Computed values

RuCuAl2 (P4/mmm, no. 123) was studied in SevenNet-0 (machine-learned potential) (remark: without LO-TO splitting), where its highest-frequency Γ mode without LO–TO splitting equals 261 cm⁻¹.
Fe3Li3Se4 (Cm, no. 8) was studied in PET-OMat-S (machine-learned potential) (remark: not the ground state; without LO-TO splitting), where its highest-frequency Γ mode without LO–TO splitting equals 377 cm⁻¹.
Within SevenNet-l3i5 (machine-learned potential), tetragonal rutile SnO2 (-1.2% equibiaxial strain in (110)) (remark: without LO-TO splitting) is found to have a highest-frequency Γ mode without LO–TO splitting of 748 cm⁻¹. In experiments on unstrained SnO2 (rutile, P42/mnm), the highest zone-centre phonon is 779.5 cm⁻¹ (powder, 80 K, Raman spectroscopy).
Within MACE-MPA-0 (machine-learned potential), ordered Sn0.25Si0.75 (P-4m2, no. 115) (remark: without LO-TO splitting) is found to have a highest-frequency Γ mode without LO–TO splitting of 397 cm⁻¹.
Within MACE-MPA-0 (machine-learned potential), LaGe2TaO8 (I-4m2, no. 119) (remark: without LO-TO splitting) is found to have a highest-frequency Γ mode without LO–TO splitting of 836 cm⁻¹.
Within PBEsol, wurtzite CdS (P63mc) (+3% biaxial strain in the (0001) plane) (remark: without LO-TO splitting) is found to have a highest-frequency Γ mode without LO–TO splitting of 285 cm⁻¹. When CdS (F-43m) is measured, the highest zone-centre phonon is 246 cm⁻¹ (film, 4.1 nm, 100 K, in situ resonant Raman).
hcp Ag (P63/mmc) was studied in PBE (remark: without LO-TO splitting), where its highest-frequency Γ mode without LO–TO splitting equals 153 cm⁻¹.
Within MACE-MPA-0 (machine-learned potential), HfGe3Si2N8 (Pm, no. 6) (remark: without LO-TO splitting) is found to have a highest-frequency Γ mode without LO–TO splitting of 853 cm⁻¹.
TiMo2SnS8 (C2/m, no. 12) was studied in PBEsol (remark: without LO-TO splitting), where its highest-frequency Γ mode without LO–TO splitting equals 384 cm⁻¹.
Within PBEsol, ordered Ti0.5Hf0.5O2 (F-43m, no. 216) (at the lattice parameters of GeHfO4) (remark: without LO-TO splitting) is found to have a highest-frequency Γ mode without LO–TO splitting of 1090 cm⁻¹.
Within PET-MAD-S 1.6 (machine-learned potential), a 2D sheet of PtSe2 (remark: without LO-TO splitting) is found to have a highest-frequency Γ mode without LO–TO splitting of 221 cm⁻¹.
Pb2CGe (P-4m2) was studied in PBEsol (remark: without LO-TO splitting), where its highest-frequency Γ mode without LO–TO splitting equals 429 cm⁻¹.
AlN (Fm-3m) (-1% biaxial strain in the (001) plane) was studied in PBE (remark: without LO-TO splitting), where its highest-frequency Γ mode without LO–TO splitting equals 482 cm⁻¹. In the lab, AlN (F-43m) shows a highest zone-centre phonon of 646 cm⁻¹ (film, infrared spectroscopic ellipsometry).
Within PBE, Cu2GeO2 (C2/c, no. 15) (remark: without LO-TO splitting) is found to have a highest-frequency Γ mode without LO–TO splitting of 563 cm⁻¹.
PdNi3SiGe3 (Pm, no. 6) was studied in MACE-MPA-0 (machine-learned potential) (remark: without LO-TO splitting), where its highest-frequency Γ mode without LO–TO splitting equals 295 cm⁻¹.
HfSi (Cmmm, no. 65) (at the lattice parameters of TiSi) was studied in PET-OMat-S (machine-learned potential) (remark: without LO-TO splitting), where its highest-frequency Γ mode without LO–TO splitting equals 408 cm⁻¹.